DFT results

When Pt7In [Fm-3m] is calculated with r2SCAN, the bulk modulus is 244 GPa.

When BaSr2SnS4 [P4/mmm, No. 123] is calculated with r2SCAN, the energy of formation is -1.90 eV/atom.

When Zn7N4I2 [F-43m] is calculated with PBE, the net moment is 0.00 μB/atom.

When FePO4 [Pbca] is calculated with r²SCAN+U, the largest atomic moment is 3.85 μB, the magnetisation is 0.00 T and the lead of parallel spins over the best other order is -17 meV per magnetic atom. Experiment gives FePO4 (Pnma) an ordered moment of 4.15 μB (for Fe, at 2 K, by neutron diffraction, on a powder).

When Ag2MoCl4 [P4/mcc, No. 124] is calculated with r²SCAN+U+rVV10, the largest atomic moment is 2.62 μB, the magnetisation is 0.00 T and the lead of parallel spins over the best other order is -207 meV per magnetic atom.

When CaMgGe [Pnma, No. 62] is calculated with r2SCAN, the volume is 23.1 Å³/atom.

We ran r2SCAN on YB6 [Pm-3m, No. 221] and found that its shear modulus is 86 GPa and its Young's modulus is 223 GPa. Measurements on YB6 (Pm-3m) find a Young's modulus of 383 GPa.

We ran r²SCAN+rVV10 on FeSbO4 [I4_1md, No. 109] and found that its energy of formation is -1.67 eV/atom.

When Tl2CoBr4 [P2_1/m, No. 11] is calculated with r²SCAN+rVV10, the largest atomic moment is 2.46 μB, the magnetisation is 0.00 T and the lead of parallel spins over the best other order is -3 meV per magnetic atom.

When BiGaO3 [P4mm, No. 99] is calculated with r2SCAN, the energy of formation is -1.67 eV/atom.

We ran r2SCAN on Cu2GeS3 [Cmc2_1, No. 36] and found that its net moment is 0.00 μB/atom.

When BaBi2Te4 [R-3m, No. 166] is calculated with rev-vdW-DF2, the energy of formation is -0.62 eV/atom.